First-principles data

Q: What does DFT-r2SCAN give for tetragonal InTlSe2 [No. 140]?
A: The lattice constant a is 8.177 Å, the lattice parameter c is 6.905 Å, the D_calc is 6.865 g cm⁻³ and the ⟨d_NN⟩ is 2.831 Å.
When InTlSe2 (I4/mcm) is measured, a = 8.075 Å and the density is 7.18 g/cm³ (tetragonal, single crystal, 293 K).

Task: estimate the DFT-PBE result for cubic ZrBaO3 [No. 221] (started as R3m) (remark: without LO-TO splitting).
Answer: maximum zone-center phonon frequency (no LO-TO splitting) 468 cm-1
As measured, it has a highest zone-centre phonon of 516 cm⁻¹ (cubic perovskite, single crystal, infrared reflectivity with Kramers-Kronig analysis).

Q: What does DFT-PBE give for tetragonal Pt2Co2Fe [No. 139] (on the lattice of FeCo2Ni2)?
A: The net spin moment is 1.06 μB per atom.

Task: estimate the DFT-r2SCAN result for a freestanding sheet of CrI3.
Answer: largest local spin magnetic moment μ_spin 3.203 μ_B

Q: What does optB86b-vdW give for monoclinic ZrSiC2 [No. 8] (at 1.5 GPa)?
A: The directionally averaged hole effective mass (harmonic mean) is 1.609 m_e.

Task: estimate the GW (G0W0@PBE) result for W2Se3Te [P3m1] (-3% uniaxial strain along [11-20]).
Answer: calculated energy gap 1.23 eV

Task: estimate the DFT (LDA) result for a freestanding sheet of VOCl (+1.2% biaxial strain in its plane).
Answer: net spin moment 0.66 μB per atom

Q: What does SevenNet-l3i5 (machine-learned potential) give for rhombohedral ZrAl2CaO6 [No. 155]?
A: The average volume per atom is 10.1 Å³/atom.

Q: What does PBE+D3(BJ) give for monoclinic ZrI4 [No. 13]?
A: The calculated energy gap is 1.72 eV.

Q: What does DFT-PBEsol give for B2 ZnTi?
A: The D_calc is 6.330 g cm⁻³, the ⟨d_NN⟩ is 2.682 Å, the lattice constant a is 3.097 Å and the ⟨d_NN⟩ (Ti site, 8-fold coordination) is 2.682 Å.
Measurements on it find a = 3.146 Å (B2 (CsCl type)).

Q: What does DFT-r2SCAN give for hexagonal SnMgN2 [No. 187] (remark: doubtful)?
A: The DOS near E_F (about ±0.2 eV) is 0.030 states/eV per atom.

Q: What does PET-OMat-S (machine-learned potential) give for orthorhombic CrTi2Cs3F12 [No. 38]?
A: The incompressibility is 23 GPa.

Q: What does PET-OMat-S (machine-learned potential) give for monoclinic MgCaH4 [No. 11] (-2.25% biaxial strain in the (010) plane, other dimensions held)?
A: The energy relative to the unstrained structure is 3.322 meV atom⁻¹ and the direction-averaged in-plane stress σ_ip (positive for tension) is -2.297 GPa.

Q: What does DFT-PBEsol give for monoclinic GaInTe3 [No. 12]?
A: The lattice constant a is 18.08 Å, the cell parameter along the b axis is 4.305 Å, the lattice parameter c is 8.093 Å, the D_calc is 6.165 g cm⁻³, the ⟨d_NN⟩ is 2.780 Å and the angle between the a and c axes of the conventional cell is 104.0 degrees.

Q: What does DFT (LDA) give for rhombohedral SnSrS3 [No. 160]?
A: The calculated E_g (direct) is 0.583 eV.

Task: estimate the WC result for trigonal LuY2LaO6 [No. 156] (+4.5% uniaxial strain along [0001]).
Answer: calculated energy gap 3.74 eV